{"compound": "Si3C5", "space_group": "Cm", "system": "on the lattice of Ge3C5", "method": "rev-vdW-DF2", "reciprocal of the direction-averaged inverse hole effective mass [mₑ]": 0.756}
{"compound": "BaSrZr2O6", "space_group": "Imm2", "system": "ε_[001] = -1.2%, uniaxial", "method": "rigid-ion Morse (force field)", "cell volume per atom [Å3/atom]": 14.5}
{"compound": "NiCuCd4", "space_group": "P6_222", "method": "GGA-PBE", "net magnetization [μB/atom]": 0.00}
{"compound": "HfZr2NbO8", "space_group": "Pmm2", "method": "GGA-PBE", "longest Hf–neighbour distance in the first coordination sphere [Å]": 2.069}
{"compound": "ordered Ta0.5Nb0.5N", "space_group": "Cm", "system": "(010) plane strained biaxially by -1%", "method": "r²SCAN", "longest Nb–neighbour distance in the first coordination sphere [Å]": 2.180, "strain along the (010) plane normal [%]": 1.149}
{"compound": "Ca2GaPb", "space_group": "Amm2", "system": "on the lattice of Ca2GaSn", "method": "rev-vdW-DF2", "remark": "doubtful", "near-Fermi-level density of states (DOS, window half-width ≈ 0.2 eV) [states/eV per atom]": 0.350}
{"compound": "B2 cobalt monoaluminide", "method": "RPBE", "bulk modulus K [GPa]": 167, "measured": "bulk modulus = 162 GPa (CsCl type)"}
{"compound": "NaAgNb2O6", "space_group": "R3", "system": "at 2 gigapascals", "method": "GGA-PBEsol", "cell volume per atom [Å3/atom]": 11.8}
{"compound": "CsH2SbO4", "space_group": "P2_1", "system": "(001) plane strained biaxially by -0.75%", "method": "GGA-PBE", "cell length a [Å]": 5.124, "b-axis lattice constant [Å]": 6.970, "cell parameter along the c axis [Å]": 8.518, "D_calc [g/cm³]": 3.613, "mean nearest-neighbour distance [Å]": 1.523, "d_min(Sb–first shell) [Å]": 1.881}
{"compound": "zinc monoxide (ZnO)", "space_group": "F-43m", "method": "DFT-LDA", "cell volume per atom [Å3/atom]": 11.4, "measured": "ZnO (P63mc): volume = 11.90 Å³/atom (293 K, diffraction)"}
{"compound": "carbon dioxide (CO2)", "space_group": "I-42d", "method": "revPBE+D3(BJ)", "computed bandgap [eV]": 7.76}
{"compound": "In4P3Cl3", "space_group": "P-1", "method": "PBE+D3(BJ)", "formation energy from the elements [eV atom⁻¹]": -0.42}
{"compound": "Mo4IrPt3", "space_group": "Pmm2", "system": "(001) plane strained biaxially by -1.5%", "method": "DFT-LDA", "longest Mo–neighbour distance in the first coordination sphere [Å]": 2.821, "strain along the (001) plane normal [%]": 1.066}
{"compound": "ordered GaP0.5Sb0.5", "space_group": "P-4m2", "method": "r²SCAN", "remark": "without LO-TO splitting", "top zone-centre optical mode [cm^-1]": 329}
{"compound": "Ta2WMoS8", "space_group": "Pmm2", "method": "TPSS", "near-Fermi-level density of states (DOS, window half-width ≈ 0.4 eV) [states/eV per atom]": 0.328}
{"compound": "Sn2SO", "system": "freestanding sheet, in-plane εxx = εyy = +1%", "method": "PBE+D3(BJ)", "remark": "doubtful", "valence band maximum below the vacuum level [eV]": 5.06}
{"compound": "Heusler FeNi2Si", "method": "LAK", "near-Fermi-level density of states (DOS, window half-width ≈ 0.2 eV) [states/eV per atom]": 0.517, "average Fermi velocity [10⁵ m/s]": 4.861, "spin polarization near the Fermi level [%]": -32.54, "largest local magnetic moment (spin contribution) [μ_B]": 3.112}
{"compound": "mercury monobromide (HgBr)", "space_group": "I4/mmm", "system": "ε_[100] = -0.8%, uniaxial", "method": "r²SCAN", "electron band mass [mₑ]": 0.35}
{"compound": "K2NaV3O9", "space_group": "Pm", "method": "PBE+U", "formation energy from the elements [eV atom⁻¹]": -2.35}
{"compound": "MnFe", "space_group": "Pm-3m", "method": "GGA-PBE", "cell volume per atom [Å3/atom]": 11.1}
{"compound": "HfNb3CN3", "space_group": "Amm2", "method": "GGA-PBE", "near-Fermi-level density of states (DOS, window half-width ≈ 0.2 eV) [states/eV per atom]": 0.302}
{"compound": "Ti3SnO4", "space_group": "Imm2", "method": "vdW-DF-cx", "near-Fermi-level density of states (DOS, window half-width ≈ 0.2 eV) [states/eV per atom]": 0.457}
{"compound": "AuCuO4F2", "system": "freestanding sheet", "method": "LDA+U", "electron band mass [mₑ]": 3.11}
{"compound": "aluminium monoxycarbide (Al2CO)", "space_group": "Ima2", "method": "PBE+D3(BJ)", "formation energy from the elements [eV atom⁻¹]": -1.17}